DFT results

At the HSEsol level, a (11-20) film of LuScSbBi (about 9 Å thick, with phosphorus in place of the outermost bismuth) shows a theoretical smallest valence-to-conduction band gap at the same k-point of 1.035 eV.
At the GGA-PBE level, the rhombohedral ordered Sn0.25Si0.75 (11-20) surface [R3m, #160] (d_slab = 8.1 Å, hydrogen termination) shows a valence band maximum below the vacuum level of 4.69 eV.
According to HSE06@PBE, K2NiF4-type Ba2SnO4 has a theoretical electronic band gap of 4.35 eV.
At the HSE level, trigonal WMoS3Se [P3m1, #156] (remark: doubtful: the step to a band edge, which was taken from another method's bands, may not hold here) shows a theoretical widest gap in the density of states around E_F of 1.284 eV and a theoretical energy gap between occupied and unoccupied states of 1.284 eV.
According to r2SCAN+D3(BJ), Pb substituting for Bi in demicheleite-(I) (BiSI) [Pnma] (1 in 8) has an a of 8.627 Å, a unit-cell parameter b of 4.153 Å, a cell length c of 10.38 Å, an average bond length at the dopant site (3 nearest neighbors) of 2.828 Å and a ΔV_atom/V_atom of -0.319 %.
According to GGA-PBEsol, the MnP-type PdSi (0 0 1) surface (18.3-Å-thick slab) has a surface energy γ of 1.80 J/m2.
According to PET-OMat-S (machine-learned potential), tetragonal NaScHgCd [P4mm, #99] has a compression modulus of 29 GPa.
At the GGA-PBEsol level, Pb substituting for Sr in SrF2 [I4/mmm] (under -2.25% of biaxial strain in the (001) plane, 1 in 8) shows a substitutional energy of 4.86 eV.
According to vdW-DF-cx, a sheet of monoclinic TaWS2Te2 [Cm, #8] (layer count 1) has a cleaving energy of 0.55 J/m2.
At the PBE+D3(BJ) level, Cd substituting for Al in AlN [F-43m] (1 in 27) shows a theoretical widest gap in the density of states around E_F of 2.804 eV and a theoretical energy gap between occupied and unoccupied states of 0.000 eV. As measured, undoped AlN (zinc blende, F-43m) has a band gap of 5.34 eV (indirect).
According to PET-MAD-S 1.6 (machine-learned potential), monoclinic Si5C3Ge2 [Cm, #8] has a compression modulus of 140 GPa.
At the GGA-PBEsol level, a neutral indium-on-scandium antisite defect (In_Sc) in hexagonal ordered Sc0.5In0.5N [P-6m2, #187] (cell size N_atoms = 32) shows a theoretical widest gap in the density of states around E_F of 0.260 eV and a theoretical energy gap between occupied and unoccupied states of 0.260 eV.
At the GGA-PBE level, monoclinic NaLiTi2O4 [C2/m, #12] shows a volume of 10.1 Å3/atom.
At the optB86b-vdW level, a neutral K vacancy (7-fold site) in K2PO3F [Pnma] (28-atom cell, from the pure elements) (remark: doubtful: it includes the strain energy of another functional's geometry) shows a defect formation energy of 5.34 eV.
At the GGA-PBEsol level, a neutral sodium vacancy defect (Vac_Na) in rhombohedral NaLiNb2O6 [R3, #146] (cell size N_atoms = 40) (remark: doubtful: the moment doesn't fit the electron count, so bands are partly filled on this k-mesh) shows a total magnetic moment per cell of 0.773 μB and a maximum site-projected spin moment of 0.054 μB.
According to GGA-PBE, Cd substituting for Tl in AgTlTe [Pnma] (12.5% Cd) has a theoretical energy gap between occupied and unoccupied states of 0.000 eV.
According to PET-MAD-S 1.6 (machine-learned potential), Al2AsSb [P3m1] has a polycrystalline shear modulus in the Voigt-Reuss-Hill approximation of 32.08 GPa, an E_VRH of 81.38 GPa, an elastic stiffness constant C11 of 102.9 GPa, an elastic stiffness constant C12 of 39.79 GPa, an elastic stiffness constant C13 of 28.67 GPa and an elastic stiffness constant C33 of 127.1 GPa.
According to HSE06+D3(BJ)-ATM, rhombohedral InGaO3 [R3m, #160] has a theoretical electronic band gap of 2.80 eV. Experiment gives InGaO3 (β-Ga2O3 type, C2/m) a band gap of 3.3 eV (approximate).
According to HSE06@PBE, a neutral mercury-on-selenium antisite defect (Hg_Se) (site 2 of 4) in monoclinic Hg4SnGeSe8 [C2, #5] (cell size N_atoms = 28) (remark: doubtful: the step to a band edge, which was taken from another method's bands, may not hold here) has a theoretical widest gap in the density of states around E_F of 0.497 eV and a theoretical energy gap between occupied and unoccupied states of 0.082 eV.
According to PBE+D3(BJ), oxygen-site chlorine (Cl_O) (site 2 of 2) in trigonal Mg2SiO4 [P-3m1, #164] (1-in-24 replacement) (remark: doubtful: it includes the strain energy of another functional's geometry) has a substitutional energy of 5.30 eV.
At the Stillinger-Weber (force field) level, Cd2Zn2TeSe3 [R3m] shows an elastic stiffness constant C44 of 24.08 GPa, a max. Γ phonon freq. (computed cell) of 311.9 cm⁻¹, a Hill-averaged Poisson ratio of 0.300, a polycrystalline longitudinal sound velocity of 4.139 km s⁻¹, a shear sound speed (polycrystalline) of 2.211 km s⁻¹ and an elastic Debye temperature θ_D of 246.9 K.
According to PET-OMAD-S (machine-learned potential), the orthorhombic Ga2InP2As (0 1 0) surface [Imm2, #44] (18.0-Å-thick slab) has a surface energy γ of 0.82 J/m2.
According to GGA-PBE, sulfur-site nitrogen (N_S) in rock salt BaS (doped with 6.25% nitrogen) has a theoretical widest gap in the density of states around E_F of 1.406 eV and a theoretical energy gap between occupied and unoccupied states of 0.000 eV. Measurements on undoped BaS (Fm-3m) find a band gap of 3.81 eV (an indirect gap, at an unstated temperature).
At the GGA-PBE level, zirconium-site hafnium (Hf_Zr) in AuBe5-type ZrNi5 (1-in-4 replacement) shows a maximum site-projected spin moment of 0.260 μB.